Simulation summary

cubic perovskite NbO₃Sr (space group Pm3̄m), P = 5 GPa by PBE => average volume per atom 13.0 Å3/atom [expt.: NbO3Sr (Pnma) at ambient pressure: volume = 13.07 Å³/atom (diffraction)]
Pb₂S₆TaY (space group C2/m) by SevenNet-l3i5 (machine-learned potential) => average volume per atom 24.7 Å3/atom
L10 FeNi (space group P4/mmm), P = 10 GPa by PW91 => average volume per atom 10.8 Å3/atom [expt.: FeNi (P4/mmm) at ambient pressure: volume = 11.49 Å³/atom (diffraction)]
La₂O₆ScTi (space group P4/mmm) by LDA => average volume per atom 12.2 Å3/atom
GeSeSnTe (space group Pmm2), biaxially strained by +1.5% in the (001) plane by LDA => average volume per atom 27.4 Å3/atom
double perovskite Ba₂NiO₆W by MACE-MPA-0 (machine-learned potential) => average volume per atom 13.8 Å3/atom [expt.: volume = 13.11 Å³/atom (diffraction)]
LiNb2AgO6 (space group R32), +1% uniaxial strain along [0001] by PBE => average volume per atom 11.8 Å3/atom
AlGaIn₄N₆ (space group Cm), -2.4% strain applied along the [100] axis by PET-MAD-S 1.6 (machine-learned potential) => average volume per atom 13.7 Å3/atom
Ge5Si3 (space group P3m1) by PBE => average volume per atom 22.4 Å3/atom
BaBrClO₆ (space group Cc), biaxially strained by +0.8% in the (010) plane by PBEsol => average volume per atom 17.7 Å3/atom
BaBrCu₂P (space group I4mm), biaxially strained by +2% in the (001) plane by PBE => average volume per atom 25.7 Å3/atom
Bi₂CuSn (space group C2/m), P = 0.5 GPa by PBE => average volume per atom 26.9 Å3/atom
arsenopyrite-type RuSSb by PET-OMAD-S (machine-learned potential) => average volume per atom 18.1 Å3/atom
MgZn4O5 (space group R3m), at 10 GPa by PBEsol => average volume per atom 11.1 Å3/atom
Rb2FCl (space group Pma2), -1.5% uniaxial strain along [100] by PET-OMat-S (machine-learned potential) => average volume per atom 32.9 Å3/atom
As₂S₂Sc₂Zr (space group Pmmm), biaxially strained by -1.5% in the (010) plane by PBEsol => average volume per atom 20.1 Å3/atom
Y4AlGaN6 (space group Cm) by PBE => average volume per atom 15.6 Å3/atom
PbSSeZn (space group P3m1), -3% strain applied along the [0001] axis by LDA => average volume per atom 22.3 Å3/atom
N₇Nb₄Ta₃ (space group I4/mmm) by PBE => average volume per atom 10.8 Å3/atom
rock-salt GaN (space group Fm3̄m) by PET-OMat-S (machine-learned potential) => average volume per atom 9.8 Å3/atom [expt.: GaN (P63mc): volume = 11.52 Å³/atom (diffraction)]
ordered GaTe₀.₅Se₀.₅ (space group P3m1), biaxially strained by -2.4% in the (0001) plane by PBE+D3(BJ) => average volume per atom 26.3 Å3/atom
CrS₄Ta (space group Cmmm), -1.5% strain applied along the [010] axis by MACE-MPA-0 (machine-learned potential) => average volume per atom 19.0 Å3/atom
rock-salt PbSe (space group Fm-3m), +2% biaxial strain in the (111) plane by PBE => average volume per atom 30.6 Å3/atom [expt.: unstrained PbSe (Fm-3m): volume = 28.45 Å³/atom (120 K, diffraction)]
AsGa₃P₃Sb (space group Cm) by optB88-vdW => average volume per atom 23.4 Å3/atom